{"compound": "beta-Li₃PO₄", "system": "under uniaxial strain of -2% in the [100] direction", "method": "DFT-PBEsol", "static dielectric constant": 5}
{"compound": "gupeiite (Fe₃Si)", "experiment": "formation enthalpy = -103 kJ/mol (at 298 K, by metal solution calorimetry)", "method": "DFT (LDA)", "remark": "doubtful: it includes the strain energy of another functional's geometry", "E_form [eV per atom]": -0.4}
{"compound": "CrPtPdNi", "space_group": "P2/m", "method": "DFT-r2SCAN", "remark": "not the ground state", "E_form [eV per atom]": 0.0}
{"compound": "HfSnMgN", "space_group": "Cmcm", "method": "DFT-PBEsol", "DOS within ~0.2 eV of E_F [states/eV per atom]": 0.362}
{"compound": "Al₂Si₂O₇", "space_group": "P2₁/m", "experiment": "Al2Si2O7 (metakaolinite): formation enthalpy = -3341 kJ/mol (298 K)", "method": "AM05", "remark": "doubtful: it includes the strain energy of another functional's geometry", "E_form [eV per atom]": -2.7}
{"compound": "LuScCu₂O₂Se₂", "space_group": "P4mm", "system": "pressurized to 5 GPa", "method": "DFT-r2SCAN", "cell volume per atom [Å³/atom]": 15}
{"compound": "Mg₂ZnGe₂O₇", "space_group": "P-42₁m", "method": "DFT-PBEsol", "E_form [eV per atom]": -1.8}
{"compound": "KNaTa₂O₆", "space_group": "Amm2", "method": "DFT-r2SCAN", "remark": "doubtful", "direction-averaged hole mass m_h (harmonic mean) [mₑ]": 1.580}
{"compound": "CsAg₂Br₃", "space_group": "Cmcm", "method": "SevenNet-0 (machine-learned potential)", "remark": "without LO-TO splitting", "highest optical phonon frequency at Γ [cm^-1]": 159}
{"compound": "Sc₆PtAl₂", "space_group": "P-62m", "method": "LAK", "DOS within ~0.2 eV of E_F [states/eV per atom]": 1.166}
{"compound": "Sr₂TiNbO₆", "space_group": "Fm-3m", "method": "DFT-r2SCAN", "cell volume per atom [Å³/atom]": 13}
{"compound": "β-BeO", "system": "under uniaxial strain of -3% in the [100] direction", "experiment": "unstrained BeO (P63mc): band gap = 10.5 eV (300 K, average over anisotropy)", "method": "DFT (LDA)", "calculated band gap [eV]": 7.3}
{"compound": "In₃PAsSb", "space_group": "Pm", "method": "PET-MAD-S 1.6+D3(BJ) (machine-learned potential)", "frequency of the lowest Γ-point optical mode (negative values denote imaginary frequencies) [cm^-1]": 33.70}
{"compound": "BaSrCaFeO₆", "space_group": "F-43m", "method": "OFR2", "DOS within ~0.2 eV of E_F [states/eV per atom]": 0.362, "spin polarisation near the Fermi level [%]": -99.29, "maximum site-projected spin moment [μ_B]": 2.257}
{"compound": "Cu₄CdHgCl₈", "space_group": "Amm2", "method": "SCAN+rVV10", "electron band mass [mₑ]": 0.32}
{"compound": "Ba2TiSnO6", "space_group": "Fm-3m", "system": "-2.25% biaxial strain in the (001) plane, other dimensions held", "method": "DFT-PBEsol", "static dielectric constant": 26}
{"compound": "Sr2CuTeO6", "space_group": "I4/m", "experiment": "a = 5.431, c = 8.466 Å (diffraction)", "method": "DFT-r2SCAN", "lattice constant a [angstrom]": 5.424, "c [angstrom]": 8.547, "density [g/cm³]": 6.108, "mean nearest-neighbour (NN) spacing [angstrom]": 2.072}
{"compound": "Zr₃NbMg₂C₂", "space_group": "P-3m1", "system": "P3m1 configuration, 0% heteroatomic pairs", "method": "DFT-HSE06", "DOS within ~0.4 eV of E_F [states/eV per atom]": 0.506}
{"compound": "BaSrCdLaTe₄", "space_group": "Imma", "system": "Imma configuration, 50% heteroatomic pairs", "method": "HSEsol", "remark": "doubtful: it includes the strain energy of another functional's geometry", "E − E(P2/m ordering) [meV per atom]": 1.616}
{"compound": "Ga₂AlPAs₂", "space_group": "Imm2", "method": "DFT-PBEsol", "cell volume per atom [Å³/atom]": 22}
{"compound": "Pt₄Ni₄Ga", "space_group": "I4/mmm", "method": "DFT-r2SCAN", "cell volume per atom [Å³/atom]": 13}
{"compound": "VWRh10", "space_group": "Imm2", "method": "SevenNet-0 (machine-learned potential)", "E_form [eV per atom]": -0.2}
{"compound": "La5P4Sb", "space_group": "R-3m", "method": "DFT-HSE06", "calculated band gap [eV]": 0.0}
{"compound": "MnPd₂", "space_group": "Cmcm", "experiment": "MnPd2 (orthorhombic, Pnma): ordered moment = 4 μB (powder, for Mn, sample with 32 at% Mn, neutron diffraction)", "method": "MS-PBEl", "remark": "not the ground state", "DOS within ~0.2 eV of E_F [states/eV per atom]": 0.472, "spin polarisation near the Fermi level [%]": -15.07, "maximum site-projected spin moment [μ_B]": 4.076}